With DD-r2SCANH, we obtain for neutral Cu in an interstitial position in Ge4O9Sn (C2, monoclinic) (simulation box of 28 atoms) (remark: doubtful) a calculated largest gap near EF of 1.917 eV. Calculations on a neutral Sr vacancy (site 1 of 2) in Sr4RuGaO8 (Cmmm) (28-atom cell) with PBE0-1/3 (remark: not the ground state; doubtful: the run may have ended in a false, metastable or unconverged electronic or spin state) yield a calculated largest gap near EF of 1.408 eV, a calculated energy separation between the highest filled and lowest empty states of 0.000 eV and a largest single-site spin moment (m_max) of 1.452 μB. Calculations on Br2I2Zr (P-1, triclinic) with rVV10 (remark: doubtful: it relaxed to a cell whose proportions differ from the given one's by over 8%) yield a calculated largest gap near EF of 1.842 eV and a calculated energy separation between the highest filled and lowest empty states of 1.842 eV. Calculations on Ge substituting for P (site 3 of 10) in BaP10Si7 (P1, triclinic) (1 out of 20) with DFT-LDA (remark: doubtful: the moment doesn't fit the electron count, so bands are partly filled on this k-mesh) yield a calculated largest gap near EF of 0.293 eV and a calculated energy separation between the highest filled and lowest empty states of 0.000 eV. With HSE06+D3(BJ), we obtain for Al substituting for Si in SSiTe (P-1, triclinic) (1 out of 12) a calculated largest gap near EF of 1.515 eV and a largest single-site spin moment (m_max) of 0.249 μB. Calculations on Sc substituting for Zr (site 1 of 2) in a sheet of Zr4SnSe10 (25% Sc) with DFT (PBEsol) yield a calculated largest gap near EF of 0.321 eV and a calculated energy separation between the highest filled and lowest empty states of 0.000 eV. Calculations on Co substituting for Ni in NiTa2O6 (P42/mnm) (1 in 4) with r2SCAN+rVV10 yield a calculated largest gap near EF of 1.616 eV and a calculated energy separation between the highest filled and lowest empty states of 1.616 eV. Calculations on Pb6STe5 (P-1, triclinic) with DFT (r2SCAN) yield a calculated largest gap near EF of 1.011 eV and a calculated energy separation between the highest filled and lowest empty states of 1.011 eV. Calculations on AlInSe6Zn3 (R3, rhombohedral) with hybrid DFT (HSE06) yield a calculated largest gap near EF of 2.297 eV and a calculated energy separation between the highest filled and lowest empty states of 2.297 eV. With hybrid DFT (HSE06), we obtain for a neutral Te vacancy (site 1 of 2) in CdZnSeTe (I212121) (32-atom cell) a calculated largest gap near EF of 1.687 eV and a calculated energy separation between the highest filled and lowest empty states of 1.687 eV. With hybrid DFT (HSE06), we obtain for Sb substituting for Pb (4-fold site) in Pb2Cd2S3Te (Pm) (1 in 8) a calculated largest gap near EF of 1.548 eV and a calculated energy separation between the highest filled and lowest empty states of 0.000 eV. Calculations on Ge4SeTe3 (Pm) with hybrid DFT (HSE06) yield a calculated largest gap near EF of 0.657 eV and a calculated energy separation between the highest filled and lowest empty states of 0.657 eV. Calculations on Ir substituting for Pb in beta-PbO (Pbcm) (1 in 16) with DFT (r2SCAN) yield a calculated largest gap near EF of 0.743 eV and a calculated energy separation between the highest filled and lowest empty states of 0.743 eV. In experiments on undoped PbO (orthorhombic, Pbcm), the band gap is 2.7 eV (indirect). With DSH, we obtain for breyite (CaO3Si) (P-1, triclinic) a calculated largest gap near EF of 8.761 eV and a calculated energy separation between the highest filled and lowest empty states of 8.761 eV. With HSE06+D3(BJ), we obtain for Sb substituting for Te in WMo3Se6Te2 (P-6m2) (1 in 6) a calculated largest gap near EF of 0.563 eV and a calculated energy separation between the highest filled and lowest empty states of 0.000 eV. Calculations on Mg substituting for Si (site 2 of 4) in SiO2 (P1) (1 in 8) with DFT (r2SCAN) yield a calculated largest gap near EF of 4.642 eV and a calculated energy separation between the highest filled and lowest empty states of 0.449 eV. When undoped SiO2 (P3121) is measured, the band gap is 8.6 eV (XPS valence edge plus core-level electron energy loss onset). With hybrid DFT (HSE06), we obtain for AsRhZr (F-43m, cubic) a calculated largest gap near EF of 1.744 eV and a calculated energy separation between the highest filled and lowest empty states of 1.744 eV. With hybrid DFT (HSE06), we obtain for Mg substituting for Ga (site 3 of 4) in InGa4P4As (Imm2) (1 in 12) a calculated largest gap near EF of 1.815 eV and a calculated energy separation between the highest filled and lowest empty states of 0.000 eV. Calculations on Al substituting for B (site 2 of 2) in beta-B4FeO7 (1 out of 16) with hybrid DFT (HSE06) (remark: doubtful) yield a calculated largest gap near EF of 3.820 eV. With LC-ωPBE, we obtain for a neutral H interstitial in NaHgBiF6 (P3) (27-atom cell) (remark: doubtful) a calculated largest gap near EF of 6.542 eV. With HSE12s, we obtain for a neutral Ga monovacancy in AlBGa2N4 (P-42m, tetragonal) (simulation box of 32 atoms) a calculated largest gap near EF of 1.815 eV, a net spin magnetic moment per cell of 3 μB and a largest single-site spin moment (m_max) of 0.485 μB. With hybrid DFT (HSE06), we obtain for Au substituting for P in Ag3PS4 (Pmn21, orthorhombic) (1 out of 4) a calculated largest gap near EF of 1.216 eV and a calculated energy separation between the highest filled and lowest empty states of 0.267 eV. In experiments on undoped Ag3PS4 (Pmn21), the band gap is 2.43 eV (powder, diffuse reflectance). With r2SCAN+D3(BJ), we obtain for Co substituting for In in β-InSe (1 out of 16) a calculated largest gap near EF of 0.355 eV and a calculated energy separation between the highest filled and lowest empty states of 0.107 eV. Experimentally, undoped InSe (P63/mmc) has a band gap of 1.27 eV (300 K, optical absorption). Calculations on a neutral Hf self-interstitial in Bi2Hf3Pd4Sb2 (Fmm2, orthorhombic) (simulation box of 33 atoms) with WC yield a calculated largest gap near EF of 0.259 eV and a calculated energy separation between the highest filled and lowest empty states of 0.000 eV.